Computed values

* beta-brass (CuZn) (Pm-3m): DFT (LDA) volume 11.9 Å³/atom [measured: volume 12.77 Å³/atom (diffraction)]
* rocksalt MgSe (Fm-3m): PBEsol+D3 volume 19.8 Å³/atom
* SrMg2As2 (P-3m1): PBEsol+D3(BJ) volume 23.8 Å³/atom
* perovskite KMgF3 (Pm-3m), +0.8% biaxial strain in the (001) plane: DFT-PBEsol volume 12.9 Å³/atom [measured: unstrained KMgF3 (Pm-3m): volume 12.67 Å³/atom (diffraction)]
* Ca3MgO4 (Pm-3m): DFT-PBE volume 13.2 Å³/atom
* InAlPAs (P3m1), +0.75% biaxial strain in the (0001) plane: DFT-PBEsol volume 24.3 Å³/atom
* 2H-MoSSe (P63mc), +1% biaxial strain in the (0001) plane: GFN1-xTB (tight binding) (remark: doubtful: it relaxed to a cell whose proportions differ from the given one's by over 8%) volume 19.2 Å³/atom
* InAlSb2 (P-4m2): PET-OMAD-S (machine-learned potential) volume 31.7 Å³/atom
* ScGaAl2N4 (P-42m), +3.6% biaxial strain in the (001) plane: PW91 volume 12.2 Å³/atom
* Cu (Fm-3m), -1.6% biaxial strain in the (001) plane: DFT-PBEsol volume 11.2 Å³/atom [measured: unstrained Cu (Fm-3m): volume 11.49 Å³/atom (180 K, diffraction)]
* NaNbSe2 (P63/mmc): DFT (LDA) volume 19.4 Å³/atom [measured: volume 20.10 Å³/atom (diffraction)]
* vacancy-ordered double perovskite Rb2TeBr6 (Fm-3m): r2SCAN+rVV10 volume 34.1 Å³/atom
* rutile GeO2 (P42/mnm), +0.5% biaxial strain in the (001) plane: PET-OMat-S (machine-learned potential) volume 9.8 Å³/atom [measured: unstrained GeO2 (P42/mnm): volume 9.21 Å³/atom (diffraction)]
* Ir3Ag (P4/mmm): DFT-PBE volume 15.2 Å³/atom
* InTe (Fm-3m): DFT-PBEsol volume 29.2 Å³/atom [measured: volume 29.22 Å³/atom (diffraction)]
* YScAl2N4 (R-3m): PET-OMAD-S (machine-learned potential) volume 10.5 Å³/atom
* rocksalt CaSe (Fm-3m): PBE+D3 volume 25.9 Å³/atom
* ZrTa2C3 (P-3m1): PET-OMAD-S (machine-learned potential) volume 11.4 Å³/atom
* rocksalt CaO, at 12 GPa: DFT (r2SCAN) (remark: doubtful: the cell isn't fully relaxed) volume 12.8 Å³/atom [measured: CaO (Fm-3m) at ambient pressure: volume 13.94 Å³/atom (298 K, diffraction)]
* W2RhAl5 (P4/mmm): DFT-PBE volume 15.2 Å³/atom
* Au (Fm-3m): DFT-PBEsol volume 17.0 Å³/atom [measured: volume 16.88 Å³/atom (293 K, diffraction)]
* LaYRu4Si4 (Cmmm): DFT-PBEsol volume 16.8 Å³/atom
* wurtzite AlN (P63mc), -1.5% biaxial strain in the (0001) plane: MEAM (force field) volume 10.3 Å³/atom [measured: unstrained AlN (P63mc): volume 10.43 Å³/atom (diffraction)]
* NiCu3 (Pm-3m): vdW-DF-cx volume 11.1 Å³/atom